Simulation summary

white tin (elemental tin) (biaxially strained by -1.5% in the (001) plane) was studied in GFN1-xTB (tight binding), where its cell volume per atom equals 21.6 Å³/atom. In experiments on unstrained Sn (I41/amd), the volume is 27.06 Å³/atom (298 K, diffraction).
Within DFT (PBE), calcite-type gallium orthoborate is found to have a D<sub>calc</sub> of 4.785 g/cc, a mean nearest-neighbour (NN) spacing of 1.512 Å, a length of lattice vector a of 4.627 Å, a c lattice constant of 14.43 Å and a Ga-site bond length averaged over the 6 nearest neighbours of 2.023 Å. As measured, it has a = 4.571, c = 14.192 Å (single crystal, 293 K, single-crystal X-ray diffraction).
Within DFT (PBEsol), ZnHgSSe [P3m1, no. 156] (biaxially strained by -2.4% in the (10-10) plane) is found to have a c lattice constant of 19.73 Å, a D<sub>calc</sub> of 6.686 g/cc, a mean nearest-neighbour (NN) spacing of 2.436 Å, a distance from selenium to the closest atom in its first coordination shell of 2.421 Å, a distance from Se to its farthest first-shell neighbor of 2.605 Å and a strain along the (10-10) plane normal of 2.731 %.
Within DFT (PBEsol), 1T-HfS2 [P-3m1] (-1.5% biaxial strain in the (0001) plane) is found to have a computed lowest direct band-gap energy E<sub>dir</sub> of 1.609 eV.